First-principles data

SrMg₂Sn₂ [I4/mmm, no. 139]; PBEsol (remark: without LO-TO splitting); ω_max(Γ) 244 1/cm
MoCr₇ [I4/mmm, no. 139]; HSE06 (remark: without LO-TO splitting); ω_max(Γ) 362 1/cm
MgZn₄Se₂Te₃ [R3m, no. 160], +2% uniaxial strain along [1-100]; HSE06 (remark: without LO-TO splitting); ω_max(Γ) 299 1/cm
CaLaAuNi [Amm2, no. 38]; PET-OMat-S (machine-learned potential) (remark: without LO-TO splitting); ω_max(Γ) 208 1/cm
CrO₂ [Fm3̄m, no. 225], on the lattice of WO2; HSE06 (remark: without LO-TO splitting); ω_max(Γ) 523 1/cm; vs experiment: unstrained CrO2 (P42/mnm): highest zone-centre phonon = 682 cm⁻¹ (polarized Raman spectroscopy)
Rb2OsO2F4 [C2/m]; PBEsol (remark: without LO-TO splitting); ω_max(Γ) 934 1/cm
BaZnSi [P6̄m2, no. 187]; PET-OMat-S (machine-learned potential) (remark: without LO-TO splitting); ω_max(Γ) 250 1/cm
Pb₂CaAsBr₂Cl [P4/mmm, no. 123], on the lattice of Pb2CaSbBr2Cl; PBEsol (remark: without LO-TO splitting); ω_max(Γ) 132 1/cm
KTaF₆ [R3̄, no. 148], on the lattice of TlTaF6; PBEsol (remark: without LO-TO splitting); ω_max(Γ) 669 1/cm
ReFePd [P3m1, no. 156], on the lattice of ReFeNi; HSE06 (remark: doubtful: a control may not isolate what it is meant to, or may not be quite as described; without LO-TO splitting); ω_max(Γ) 319 1/cm
CaLaAsTe [R3m, no. 160]; LDA (remark: without LO-TO splitting); ω_max(Γ) 209 1/cm
LaMoN3 [Ama2]; PBEsol (remark: without LO-TO splitting); ω_max(Γ) 912 1/cm